DFT results

Calculations on a neutral H interstitial in YCuSe2 (P3m1) (36-atom cell) with HSE06 yield a calculated largest energy gap near the Fermi level of 1.174 eV, a total magnetic moment per cell of 1 μ_B and a max. atomic spin moment ms of 0.254 μ_B.
Calculations on rhombohedral MgCd2ZnTe4 (R3m) with PBEsol+D3(BJ) yield a calculated largest energy gap near the Fermi level of 1.012 eV and a calculated HOMO-LUMO gap of 1.012 eV.
With PBEsol, we obtain for a cobalt-for-iron substitution (Co(Fe)) in monoclinic LiFeAl2O6 (C2/m) (substituted fraction x = 1/5) (remark: not the ground state; doubtful) a calculated largest energy gap near the Fermi level of 0.276 eV.
With r2SCAN+rVV10, we obtain for a zinc-for-bismuth substitution (Zn(Bi)) (site 3 of 3) in monoclinic Bi3InS6 (Cm) (substituted fraction x = 1/9) (remark: doubtful: the moment doesn't fit the electron count, so bands are partly filled on this k-mesh) a calculated largest energy gap near the Fermi level of 1.239 eV and a calculated HOMO-LUMO gap of 0.000 eV.
With HSE06, we obtain for P substituting for As (site 2 of 2) in In7As4Sb3 (R3) (1 in 8) a calculated largest energy gap near the Fermi level of 0.323 eV and a calculated HOMO-LUMO gap of 0.323 eV.
Calculations on B substituting for Ge in Cu2CdGeS4 (I-42m) (1 in 4) with HSE06 yield a calculated largest energy gap near the Fermi level of 1.814 eV and a calculated HOMO-LUMO gap of 0.000 eV. When undoped Cu2CdGeS4 (Pmn21) is measured, the band gap is 2.04 eV (powder, external quantum efficiency edge).
Calculations on a sulfur-for-selenium substitution (S(Se)) (10-fold site) in monoclinic Sr2Bi2O2Se3 (C2/m) (substituted fraction x = 1/9) with HSE06 yield a calculated largest energy gap near the Fermi level of 1.735 eV and a calculated HOMO-LUMO gap of 1.735 eV.
Calculations on a lead-for-tin substitution (Pb(Sn)) in rhombohedral Na3Sn2F6Cl (R-3c) (substituted fraction x = 1/4) with DD-r2SCANH yield a calculated largest energy gap near the Fermi level of 5.498 eV and a calculated HOMO-LUMO gap of 5.498 eV. As measured, undoped Na3Sn2F6Cl (R-3c) has a band gap of 3.88 eV (UV-vis-NIR diffuse reflectance).
With PBEsol, we obtain for a germanium-for-nitrogen substitution (Ge(N)) (4-fold site) in hexagonal Mg3BN3 (P6_3/mmc) (substituted fraction x = 1/18) a calculated largest energy gap near the Fermi level of 0.411 eV and a calculated HOMO-LUMO gap of 0.000 eV.
With r2SCAN, we obtain for an antimony-for-lead substitution (Sb(Pb)) (next to 2 S and 4 Se) in tetragonal ordered PbS0.2Se0.8 (I4/m) (substituted fraction x = 1/15) a calculated largest energy gap near the Fermi level of 0.698 eV and a calculated HOMO-LUMO gap of 0.000 eV.
Calculations on an aluminum-for-magnesium substitution (Al(Mg)) in monoclinic MgBrAt (C2/m) (substituted fraction x = 1/12) with rVV10 yield a calculated largest energy gap near the Fermi level of 1.129 eV and a calculated HOMO-LUMO gap of 0.178 eV.
Calculations on cubic Sc4CdZnO8 (F-43m) with vdW-DF2 yield a calculated largest energy gap near the Fermi level of 2.811 eV and a calculated HOMO-LUMO gap of 2.811 eV.